Calculated properties

In2AsP [P3m1, no. 156]
functional: r2SCAN+D3(BJ)
calculated electronic band gap: 0.6 eV

MgCdSe2 [R3m], (11-20) surface, 8.5 Å film
functional: HSE06
calculated Eg (direct): 2.947 eV

In4P2AsSb [Pmm2, no. 25]
functional: PBE
formation energy per atom: -0.2 eV/atom

GaAlN2 [Pmn21], (100) surface, 4.8 Å film
functional: PBE
surface energy per unit area: 2.0 J/m2

Y3TlZnAs3P [R3m]
functional: PET-OMat-S (machine-learned potential)
formation energy per atom: -0.8 eV/atom

RhCoAl2 [P4/mmm]
functional: PBEsol
calculated electronic band gap: 0.0 eV

CdHg3Se4 [P-42m], neutral Cd interstitial, under -0.5% of biaxial strain in the (001) plane, 32-atom cell, from the pure elements
functional: r2SCAN
remark: doubtful: it includes the strain energy of another functional's geometry
energy of formation: 1.1 eV

Zr2TiPdSi4 (zirconium titanium palladium silicide) [Pm, no. 6], germanium substituting for silicon (next to 2 Pd, 5 Si, 2 Ti and 3 Zr), 6.25% Ge doping
functional: r2SCAN
density of electronic states g(E) within roughly 0.4 eV on either side of the Fermi level: 0.412 states/eV per atom

BaLi2GeS4 [I-42m], (100) surface, 13.4 Å film
functional: PBE
valence band maximum below the vacuum level: 6.1 eV

Zn3SSeTe(11-20) surface [P3m1, no. 156], thickness t = 8.2 Å
functional: PBE
mean nearest-neighbour distance: 2.402 Å
slab thickness d between the centres of the outermost atoms: 7.106 Å
separation of the closest pair of atoms: 2.287 Å

MnAs [Pnma], (100) surface, 10.8 Å film
functional: PBE
total magnetic moment per atom: 1.2 μ_B/atom

TlI [Cmcm], sheet, 3 layers
functional: r2SCAN+rVV10
CBM depth below vacuum: 2.7 eV
experiment: TlI (Cmcm): electron affinity = 3 eV

rock salt hafnium(IV) carbide [Fm-3m, no. 225]
functional: rVV10
remark: doubtful: it includes the strain energy of another functional's geometry
formation energy per atom: -1.0 eV/atom
experiment: formation enthalpy = -209.6 kJ/mol

BiI3-type iron trichloride, 2D sheet, 3 monolayers
functional: HSE06
remark: not the ground state
total magnetic moment per atom: 1.2 μ_B/atom

Sn2CGe [Pmn21, no. 31]
functional: PBEsol
unit cell dimension a: 3.883 Å
unit cell dimension b: 7.996 Å
lattice parameter c: 5.506 Å
ρ_calc: 6.256 g/cm^3
mean nearest-neighbour distance: 2.298 Å
separation of the closest pair of atoms: 2.203 Å

SrCd2P2 (strontium cadmium phosphide), slab model of the (0001) surface, thickness ≈ 15 Å, indices referred to the ordered cell, Pb substituted for the outermost Cd
functional: HSE06@PBE
calculated Eg (direct): 0.827 eV

HfSeTe [P3m1, no. 156], 2D sheet, thickness 1 layer
functional: vdW-DF-cx
electron work function: 4.9 eV

CaPd2As2 [P4/mmm]
functional: LAK
calculated electronic band gap: 0.0 eV
experiment: CaPd2As2 (I4/mmm): band gap = 0 eV (a metal, no gap)

Sb2SSeI2 [Pmn21, no. 31]
functional: PBE+D3(BJ)
unit cell dimension a: 4.081 Å
unit cell dimension b: 8.548 Å
lattice parameter c: 10.25 Å

YBa2Cu3O7 (yttrium barium copper oxide) [Pmmm, no. 47], nitrogen substituting for oxygen (site 2 of 4), 7.14% N doping
functional: r2SCAN
unit cell dimension a: 3.776 Å
unit cell dimension b: 3.917 Å
lattice parameter c: 11.64 Å
average distance from the dopant site to its 2 nearest neighbors: 1.881 Å
lattice volume change on a per-atom basis: 0.022 %

HfZrO4 [P21/c]
functional: PBEsol
separation of the closest pair of atoms: 2.081 Å

Si2CGe [P63mc], neutral Si vacancy (3-fold site), 32-atom cell
functional: r2SCAN
density of electronic states g(E) within roughly 0.4 eV on either side of the Fermi level: 0.166 states/eV per atom

LiSc2NbO6 (lithium scandium niobium oxide) [Pm, no. 6]
functional: PBEsol
mean Sc–neighbor distance (5 nearest neighbors): 2.080 Å

Ga2PN [P-4m2, no. 115]
functional: HSEsol
calculated electronic band gap: 0.2 eV

CoCuSi2 (cobalt copper silicide) [Pmc21, no. 26], (010) surface, thickness t = 5.7 Å
functional: WC
electron work function: 3.9 eV

In2GaAl3Sb6 [C2]
functional: PBE
ρ_calc: 4.788 g/cm^3
mean nearest-neighbour distance: 2.722 Å
unit cell dimension a: 14.21 Å
unit cell dimension b: 6.352 Å
lattice parameter c: 8.999 Å
angle between the a and c axes of the conventional cell: 108.4 degrees

Nb2AsP(010) surface [Imm2, no. 44], thickness t = 3.4 Å
functional: revPBE
remark: doubtful: the gap is so narrow that the bands may be crossed or inverted
calculated Eg (direct): 0.062 eV

HfTi5N6 (hafnium titanium nitride) [C2/m, no. 12], (100) surface, thickness t = 13.6 Å
functional: PBEsol
surface energy per unit area: 3.0 J/m2

HgMgZnSe3 (mercury magnesium zinc selenide) [P1, no. 1]
functional: PBEsol
ρ_calc: 5.678 g/cm^3
mean nearest-neighbour distance: 2.498 Å
mean Zn–neighbor distance (4 nearest neighbors): 2.456 Å
mean Mg–neighbor distance (4 nearest neighbors): 2.565 Å

Ba3GaN3 (barium gallium nitride) [P63/m, no. 176], (0001) surface, thickness t = 11.4 Å
functional: PBEsol
surface energy per unit area: 0.4 J/m2

MnCo3 intermetallic [Pmmm, no. 47], (110) surface, thickness t = 6.1 Å
functional: r2SCAN
remark: doubtful: it includes the strain energy of another functional's geometry
surface energy per unit area: 1.9 J/m2

Sn2TiS4Se2 [Cm, no. 8], 2D sheet, 2 monolayers
functional: rVV10
remark: doubtful
CBM depth below vacuum: 6.0 eV